monoclinic Sn2Si3C3 (Pm, monoclinic), biaxially strained by +0.5% in the (100) plane
functional: r²SCAN
lowest zone-center optical phonon frequency (negative if imaginary): 77.58 1/cm

CdBi4Sb4Se (R3m), on the lattice of CdIn4Sb4Se
functional: PBEsol
remark: without LO-TO splitting
maximum zone-center phonon frequency (no LO-TO splitting): 165 1/cm

MnP-type VS
functional: optB86b-vdW
volume: 13.4 Å³ per atom
experiment: volume 14.11 Å³/atom (diffraction)

1T-MoTe2 (P-3m1)
functional: HSE06
remark: doubtful: it includes the strain energy of another functional's geometry
total energy per atom referenced to the 2H (trigonal prismatic) polymorph: 223.9 meV/atom

A15 V3Ga (Pm-3n), +3.6% shear strain between [110] and [001]
functional: HSE06
remark: doubtful: the cell isn't fully relaxed
D(E) averaged from about 0.2 eV below to about 0.2 eV above EF: 1.094 states/eV per atom
strain-induced change in total energy: -2.702 meV/atom
shear stress: -1.795 GPa

rhombohedral PbMnF6 (R-3m, rhombohedral)
functional: HSE06
density: 5.979 g cm⁻³
mean NN distance: 1.919 Å
lattice constant a: 7.247 Å
unit-cell edge length c: 6.891 Å
average Pb-site bond length (12 nearest neighbors): 2.756 Å

MgScPtZn (F-43m)
functional: HISS
C44: 70.52 GPa
Poisson's ratio (Hill): 0.308
longitudinal acoustic velocity (polycrystalline average): 4.521 km s⁻¹
S-wave velocity of the polycrystalline material: 2.382 km s⁻¹
Debye temperature ΘD from the average sound velocity: 308.1 K

rhombohedral B5N2P2As (R3m, rhombohedral)
functional: PBEsol
remark: without LO-TO splitting
maximum zone-center phonon frequency (no LO-TO splitting): 995 1/cm

RuSn (P63/mmc)
functional: optB88-vdW
calculated energy band gap: 0.00 eV

monoclinic Cu2GaBTe2Se2 (C2, monoclinic)
functional: PBEsol
mh* (harmonic average over directions): 0.193 m₀
Voigt–Reuss–Hill shear modulus: 34.39 GPa
isotropic Young's modulus in the Voigt–Reuss–Hill (VRH) scheme: 89.06 GPa
frequency of the highest optical mode at Γ in the computed cell: 534.2 1/cm
excess enthalpy over a mechanical mixture of I-4 Cu2GaBSe4 and I-4 Cu2GaBTe4: 24.88 meV/atom
Poisson's ratio (Hill): 0.295

Al4P3As (R3m), -1.5% biaxial strain in the (0001) plane
functional: PBEsol
calculated energy band gap: 1.02 eV

monoclinic ordered Lu2Se2.5S0.5 (Pm, monoclinic)
functional: r²SCAN
lowest zone-center optical phonon frequency (negative if imaginary): 40.38 1/cm

K2MoF5 (P4/mmm)
functional: r²SCAN
remark: not the ground state; doubtful: two programs disagree under PBEsol
volume: 18.8 Å³ per atom

CdSbP (P1)
functional: HSE06
calculated energy band gap: 0.77 eV

hexagonal Hf2Al (P6_3/mmc, hexagonal)
functional: SevenNet-l3i5 (machine-learned potential)
lowest zone-center optical phonon frequency (negative if imaginary): 50.06 1/cm

AuZrAsO5 (C2/c)
functional: PBEsol
lowest zone-center optical phonon frequency (negative if imaginary): -152.2 1/cm
orientationally averaged electronic relative permittivity εr,∞: 4.878
directionally averaged long-wavelength refractive index: 2.209

tetragonal Sc2ZnAl (P4/mmm, tetragonal), biaxially strained by +2% in the (110) plane
functional: r2SCAN+D3(BJ)
volume: 19.1 Å³ per atom

cubic Mn2CoSn (F-43m, cubic), biaxially strained by -1% in the (111) plane
functional: AM05
remark: doubtful: the run may have ended in a false, metastable or unconverged electronic or spin state
spin polarization near the Fermi level: -59.34 %
maximum site-projected spin moment: 3.216 μ_B

HfSn2 (I4/mcm)
functional: r²SCAN
D(E) averaged from about 0.2 eV below to about 0.2 eV above EF: 0.452 states/eV per atom

trigonal Ba3Fe2PbO9 (P-3m1, trigonal)
functional: r²SCAN
remark: not the ground state
D(E) averaged from about 0.4 eV below to about 0.4 eV above EF: 0.113 states/eV per atom
spin polarization near the Fermi level: 72.20 %
maximum site-projected spin moment: 3.375 μ_B

trigonal ZrSi5C4Ge2 (P3m1, trigonal)
functional: HSE06
volume: 14.1 Å³ per atom

InAlPBi (P-4m2)
functional: LDA
volume: 27.4 Å³ per atom

ZnGe4O9 (C2)
functional: rigid-ion Morse (force field)
remark: doubtful: it relaxed to a cell whose proportions differ from the given one's by over 8%
volume: 13.0 Å³ per atom

MgLaCuZn (F-43m)
functional: PBEsol
remark: without LO-TO splitting
maximum zone-center phonon frequency (no LO-TO splitting): 202 1/cm

trigonal Ga3BN3As (P3m1, trigonal)
functional: PBEsol
remark: without LO-TO splitting
maximum zone-center phonon frequency (no LO-TO splitting): 891 1/cm

cubic MgLaAgIn (F-43m, cubic)
functional: LDA
lowest zone-center optical phonon frequency (negative if imaginary): 78.12 1/cm

hexagonal MoNb5N6 (P-6m2, hexagonal)
functional: PBEsol
C33: 647.0 GPa
C44: 176.2 GPa
Poisson's ratio (Hill): 0.264
longitudinal acoustic velocity (polycrystalline average): 8.370 km s⁻¹
S-wave velocity of the polycrystalline material: 4.741 km s⁻¹
Debye temperature ΘD from the average sound velocity: 720.5 K

triclinic Ni5Ge (P-1, triclinic)
functional: HSE06
remark: doubtful
volume: 11.4 Å³ per atom

CaCrMnP2 (I-4m2), -1.5% biaxial strain in the (100) plane
functional: PBEsol
magnetic moment: 0.60 μB/atom

trigonal HgZn2Te3 (P3m1, trigonal), [1-100], [11-20] shear strain component = +2.4%
functional: r²SCAN
calculated energy band gap: 0.60 eV

Sr2CaWO6 (C2/m)
functional: r²SCAN
CBM effective mass: 1.01 m₀

Mn5Pt (Cmmm)
functional: rVV10
D(E) averaged from about 0.2 eV below to about 0.2 eV above EF: 1.502 states/eV per atom
spin polarization near the Fermi level: 9.96 %
maximum site-projected spin moment: 0.652 μ_B